First-principles data

According to MS2, zinc-blende AlAs (space group F-43m) has a V/N of 23.0 A^3/atom. When it is measured, the volume is 22.67 Å³/atom (diffraction).

According to LAK, a sheet of BiSb5Se9 (+2.4% uniaxial strain in its plane, at right angles to a shortest lattice vector, other dimensions held) has an electron band mass of 0.15 m0.

According to MS2, NbPtS4 (space group C2/m) has a density of states within about 0.2 eV of the Fermi energy of 0.611 states/eV per atom.

At the MACE-MPA-0+D3(BJ) (machine-learned potential) level, ordered Hf0.5Zr0.5GeO4 (space group I-4) ((001) in-plane biaxial strain of -2%) shows an E_strain of 11.54 meV atom⁻¹ and an average in-plane stress (tensile positive) of -8.915 GPa.

At the PET-OMAD-S (machine-learned potential) level, HfTiO4 (space group P-421m) (-0.5% uniaxial strain along [100]) shows an E_strain of 0.045 meV atom⁻¹ and a uniaxial stress (tension positive) of -0.395 GPa.

At the rVV10 level, 2H-WSe2 ((0001) in-plane biaxial strain of -3%) shows a V/N of 20.4 A^3/atom. In the lab, unstrained WSe2 (P63/mmc) shows a volume of 20.26 Å³/atom (diffraction).

According to CHGNet 0.3.0 (machine-learned potential), NbW2O8 (space group Cmmm) has a V/N of 12.2 A^3/atom.

At the PET-MAD-S 1.6 (machine-learned potential) level, TaWMo4P6 (space group Pmm2) shows a heat of formation of -0.68 eV atom⁻¹.

At the GGA-PBEsol level, ZrWSi2 (space group Pmmm) shows a heat of formation of -0.22 eV atom⁻¹.

According to PBE+U, AgMn2TlO4 (space group P63/mmc) has a magnetic moment of 0.96 μB per atom.

According to PBE+D3(BJ), ordered In0.5Ga0.5S (space group P-6m2) has a V/N of 23.6 A^3/atom.

At the GGA-PBE level, GeBi4Te7 (space group P-3m1) (remark: doubtful: it includes the strain energy of another functional's geometry) shows a heat of formation of -0.21 eV atom⁻¹. Measurements on it find a formation enthalpy of -231.7 kJ/mol (298 K, EMF).

According to MACE-MPA-0 (machine-learned potential), ordered MgZr0.5Ti0.5O3 (space group P4/mmm) has a V/N of 12.7 A^3/atom.

At the GFN1-xTB (tight binding) level, Ge5Si (space group P-3m1) shows a V/N of 24.0 A^3/atom.

According to GGA-PBEsol, CoPtNi2 (space group C2/m) has a magnetic moment of 0.87 μB per atom.

According to GGA-PBEsol, In2PbP2 (space group Cmcm) (uniaxial strain ∥ [100]: +1.6%) has an E_strain of 2.117 meV atom⁻¹ and a uniaxial stress (tension positive) of 1.817 GPa.

According to PET-OMAD-S (machine-learned potential), MgZnO2 (space group R3m) (+2.4% biaxial strain in the (0001) plane) has a V/N of 12.2 A^3/atom.

At the GGA-PBE level, Sc2InN3 (space group Immm) shows a static k value of 49.1.

At the GFN1-xTB (tight binding) level, NbMoS2Se2 (space group Pm) shows a density of states within about 0.4 eV of the Fermi energy of 0.568 states/eV per atom.

According to GFN1-xTB (tight binding), WMo2ReSe8 (space group Pmm2) (remark: doubtful: it relaxed to a cell whose proportions differ from the given one's by over 8%; without LO-TO splitting) has a maximum zone-center phonon frequency (no LO-TO splitting) of 298 cm-1.

At the SevenNet-0+D3(BJ) (machine-learned potential) level, TiSnO4 (space group Cmmm) (remark: without LO-TO splitting) shows a maximum zone-center phonon frequency (no LO-TO splitting) of 748 cm-1.

According to GGA-PBEsol, ZrTiPdSi3 (space group Amm2) (keeping the ZrTiNiSi3 lattice) has a computed band gap Eg of 0.00 eV.

At the rev-vdW-DF2 level, a sheet of WMo2S6 (ε_biax = +0.8% in plane) shows an electron affinity (EA) of 4.25 eV.

According to revPBE, Sr2N (space group R-3m) (keeping the Ca2N lattice) has a density of states within about 0.2 eV of the Fermi energy of 0.347 states/eV per atom and a mean magnitude of the group velocity on the Fermi surface of 4.265 10⁵ m/s.

According to r²SCAN, TaC (space group P63mc) (keeping the TaN lattice) has a density of states within about 0.2 eV of the Fermi energy of 0.686 states/eV per atom and a mean magnitude of the group velocity on the Fermi surface of 4.154 10⁵ m/s.

According to GGA-PBEsol, hcp Co (space group P63/mmc) has a V/N of 10.3 A^3/atom. In the lab, it shows a volume of 11.08 Å³/atom (diffraction).

At the GGA-PBEsol level, ordered Hf0.25Zr0.5Ti0.25O2 (space group P-4m2) shows an electron band mass of 1.23 m0.

According to GGA-PBE, a sheet of GaS (uniaxial strain εyy = -0.75%, y in-plane and ⊥ shortest lattice vector) has an IP of 6.12 eV.

At the optB88-vdW level, Co4Mn3Al (space group Im-3m) shows a V/N of 11.4 A^3/atom.

According to DFT-LDA, Ge8SSe5Te2 (space group Pm) has a computed band gap Eg of 0.40 eV.

According to r²SCAN, ZrRu6Si6 (space group P6/mmm) has a V/N of 14.4 A^3/atom.

According to CHGNet 0.3.0 (machine-learned potential), ordered ZnSe0.5Te0.5 (space group R3m) has a V/N of 26.6 A^3/atom.